{"formula": "VWS3Se", "sg": "P3m1", "case": "on the lattice of TaWS3Se", "xc": "rVV10", "remark": "without LO-TO splitting", "ω_max(Γ) [1/cm]": 392}
{"formula": "Nb₂BaO₆", "sg": "C2/m", "xc": "r²SCAN", "remark": "without LO-TO splitting", "ω_max(Γ) [1/cm]": 850}
{"formula": "RhW", "sg": "Pmma", "xc": "HISS", "remark": "without LO-TO splitting", "ω_max(Γ) [1/cm]": 226}
{"formula": "FeScO₃", "sg": "R3̄c", "xc": "CHGNet 0.3.0 (machine-learned potential)", "remark": "without LO-TO splitting", "ω_max(Γ) [1/cm]": 643}
{"formula": "K2NaIrH6", "sg": "Fm-3m", "case": "+1.6% biaxial strain in the (110) plane, other dimensions held", "xc": "GGA-PBEsol", "remark": "without LO-TO splitting", "ω_max(Γ) [1/cm]": 2012}
{"formula": "NiPd₂Sc₃", "sg": "P4/mmm", "case": "under uniaxial strain of -3% in the [110] direction", "xc": "HSE", "remark": "without LO-TO splitting", "ω_max(Γ) [1/cm]": 263}
{"formula": "In₃NAs₂", "sg": "I4̄m2", "xc": "GGA-PBEsol", "remark": "without LO-TO splitting", "ω_max(Γ) [1/cm]": 380}
{"formula": "CdCu₂SiS₄", "sg": "Pc", "xc": "PET-OMat-S (machine-learned potential)", "remark": "without LO-TO splitting", "ω_max(Γ) [1/cm]": 492}
{"formula": "ZrSi₂O₆", "sg": "C2/m", "xc": "GGA-PBEsol", "remark": "without LO-TO splitting", "ω_max(Γ) [1/cm]": 917}
{"formula": "CdNaP", "sg": "P6₃/mmc", "xc": "vdW-DF3-opt1", "remark": "without LO-TO splitting", "ω_max(Γ) [1/cm]": 282}
{"formula": "PbLi₂GeSe₄", "sg": "I4̄2m", "xc": "PET-OMat-S (machine-learned potential)", "remark": "without LO-TO splitting", "ω_max(Γ) [1/cm]": 342}
{"formula": "BaYCuS3", "sg": "Cmcm", "xc": "GGA-PBEsol", "remark": "without LO-TO splitting", "ω_max(Γ) [1/cm]": 320}
{"formula": "ZnMg₄O₅", "sg": "R3m", "xc": "SevenNet-l3i5 (machine-learned potential)", "remark": "without LO-TO splitting", "ω_max(Γ) [1/cm]": 614}
{"formula": "CuCo₂Ta", "sg": "P4/mmm", "xc": "DFT-LDA", "remark": "without LO-TO splitting", "ω_max(Γ) [1/cm]": 288}
{"formula": "chalcopyrite TlAgSe₂", "sg": "I4̄2d", "case": "(100)-plane biaxial strain: -1.5%", "xc": "PET-OMAD-S (machine-learned potential)", "remark": "without LO-TO splitting", "ω_max(Γ) [1/cm]": 180}
{"formula": "lime (CaO)", "case": "(111)-plane biaxial strain: -1.6%", "xc": "N12", "remark": "without LO-TO splitting", "ω_max(Γ) [1/cm]": 286, "observed": "unstrained CaO (Fm-3m): highest zone-centre phonon = 295 cm⁻¹ (infrared dielectric response)"}
{"formula": "ZnIn4P4S", "sg": "R3m", "xc": "GGA-PBEsol", "remark": "without LO-TO splitting", "ω_max(Γ) [1/cm]": 354}
{"formula": "Ba2Au", "sg": "P-3m1", "case": "+1.5% shear strain between [11-20] and [0001]", "xc": "HSE", "remark": "without LO-TO splitting", "ω_max(Γ) [1/cm]": 82}
{"formula": "Al₂S₃", "sg": "C2/m", "case": "(001)-plane biaxial strain: -2%", "xc": "HSE06+D3(BJ)", "remark": "without LO-TO splitting", "ω_max(Γ) [1/cm]": 579}
{"formula": "GaIn₅S₈", "sg": "I4̄", "case": "8 GPa", "xc": "GGA-PBEsol", "remark": "without LO-TO splitting", "ω_max(Γ) [1/cm]": 323}
{"formula": "AlCu₂Ca", "sg": "R3̄m", "xc": "PET-OMAD-S (machine-learned potential)", "remark": "without LO-TO splitting", "ω_max(Γ) [1/cm]": 339}
{"formula": "Na2CaZnF6", "sg": "Fm-3m", "xc": "r²SCAN", "remark": "without LO-TO splitting", "ω_max(Γ) [1/cm]": 555}
{"formula": "HgCd₂S₂Te", "sg": "Imm2", "case": "under biaxial strain of +3% in the (010) plane, other dimensions fixed", "xc": "GGA-PBEsol", "remark": "without LO-TO splitting", "ω_max(Γ) [1/cm]": 250}
{"formula": "YPd2Al", "sg": "R-3m", "xc": "GGA-PBEsol", "remark": "without LO-TO splitting", "ω_max(Γ) [1/cm]": 299}
{"formula": "CuPtLa₂Ge₂", "sg": "P6̄m2", "xc": "GGA-PBEsol", "remark": "without LO-TO splitting", "ω_max(Γ) [1/cm]": 231}
{"formula": "SnCdS₂", "sg": "Amm2", "xc": "rVV10", "remark": "without LO-TO splitting", "ω_max(Γ) [1/cm]": 193}
{"formula": "Al₅GaN₄P₂", "sg": "P3m1", "case": "4.5 GPa", "xc": "r²SCAN", "remark": "without LO-TO splitting", "ω_max(Γ) [1/cm]": 773}
{"formula": "ZrHfPb₂O₆", "sg": "R3", "xc": "GGA-PBEsol", "remark": "without LO-TO splitting", "ω_max(Γ) [1/cm]": 641}
{"formula": "GaOsNbSr", "sg": "F4̄3m", "xc": "GGA-PBEsol", "remark": "without LO-TO splitting", "ω_max(Γ) [1/cm]": 213}
{"formula": "Pb₃CdSe₃Te", "sg": "R3m", "xc": "GGA-PBEsol", "remark": "without LO-TO splitting", "ω_max(Γ) [1/cm]": 180}
{"formula": "MoHfS₃Te", "sg": "P3m1", "case": "(0001)-plane biaxial strain: +0.8%", "xc": "rVV10", "remark": "without LO-TO splitting", "ω_max(Γ) [1/cm]": 366}
{"formula": "IrB", "sg": "P-6m2", "xc": "GGA-PBEsol", "remark": "without LO-TO splitting", "ω_max(Γ) [1/cm]": 563}